Calculated properties

Crystal	Symmetry	Case	Theory	Remark	Result	observed
orthorhombic BaSrTiSnO<sub>6</sub>	Pmmm, #47	-	DFT-r2SCAN	-	density 6.186 g/cm3; mean nearest-neighbour distance 2.155 angstrom; lattice parameter a 4.037 angstrom; cell parameter along the b axis 5.684 angstrom; c-axis length 5.703 angstrom; average nearest-neighbor distance around Ba (CN = 12) 2.865 angstrom	-
orthorhombic Ta<sub>3</sub>As<sub>2</sub>P	Imm2, #44	-	MACE-MPA-0 (machine-learned potential)	-	bulk modulus B 202 GPa	-
trigonal PdNi<sub>2</sub>(11-20)	P-3m1, #164	d<sub>slab</sub> = 3.9 Å	DFT-PBEsol	-	surface formation energy 2.23 J/m2	-
layered perovskite Sr<sub>2</sub>VO<sub>4</sub>(001)	-	d<sub>slab</sub> = 12.8 Å	DFT-PBE	-	work function Φ 1.88 eV	-
monoclinic Ta<sub>2</sub>WMo<sub>2</sub>(010)	Cm, #8	d<sub>slab</sub> = 9.1 Å	RPBE	-	work function Φ 4.15 eV	-
m-ZrO<sub>2</sub>	-	-	DFT-PBE	-	computed bandgap energy 3.65 eV	band gap = 5.5 eV
monoclinic Pt<sub>3</sub>PdSi<sub>4</sub>	Pm, #6	neutral missing Pt atom (site 1 of 3), 32-atom supercell, elemental reference states	DFT-PBEsol	-	formation energy 1.81 eV	-
ReSTe	R3m	sheet, 2 layers	PBE+D3(BJ)	doubtful	work function Φ 4.59 eV	-
tetragonal Ga<sub>4</sub>NP<sub>3</sub>	P-4m2, #115	neutral P self-interstitial, 32 atoms per supercell	DFT-r2SCAN	-	greatest distance moved by any host atom 0.942 angstrom	-
Y7ScIn4N12	I4/mmm	-	DFT-PBEsol	-	alloy formation enthalpy from the P4/mmm parent compounds Sc<sub>2</sub>InN<sub>3</sub> and Y<sub>2</sub>InN<sub>3</sub> 14.22 meV/atom	-
monoclinic Hf<sub>3</sub>S<sub>4</sub>Se<sub>2</sub>	Cm, #8	two-dimensional (2D) nanosheet, 2-layer-thick film	DFT-PBE	-	electron affinity 5.21 eV	-
rhombohedral ordered Mg<sub>0.5</sub>Zn<sub>0.5</sub>O	R3m, #160	-	DFT-PBEsol	-	elastic tensor component C<sub>44</sub> 35.96 GPa; Hill-averaged Poisson ratio 0.354; longitudinal sound velocity v<sub>l</sub> (polycrystalline) 6.631 km/s; S-wave velocity of the polycrystalline material 3.152 km/s; elastic Debye temperature θ<sub>D</sub> 463.3 K	-
orthorhombic HfTiCSi(100)	Pmn2<sub>1</sub>, #31	d<sub>slab</sub> = 9.1 Å	DFT-PBEsol	-	density of electronic states g(E) within roughly 0.2 eV on either side of the Fermi level 0.684 states/eV per atom	-
GaAlSb2	R3m	(11-20) surface, 8.6 Å film	DFT-PBE	-	valence band maximum below the vacuum level 4.54 eV	-
orthorhombic ordered Zr<sub>0.5</sub>Ti<sub>0.5</sub>H	Pmmm, #47	neutral missing Zr atom, 32 atoms per supercell	DFT-PBE	-	average outward relaxation of the first-neighbor shell around the defect -0.188 angstrom; greatest distance moved by any host atom 0.287 angstrom	-
hexagonal CuO(10-10)	P6<sub>3</sub>mc, #186	d<sub>slab</sub> = 5.3 Å	DFT-PBEsol	-	density of electronic states g(E) within roughly 0.2 eV on either side of the Fermi level 0.705 states/eV per atom	-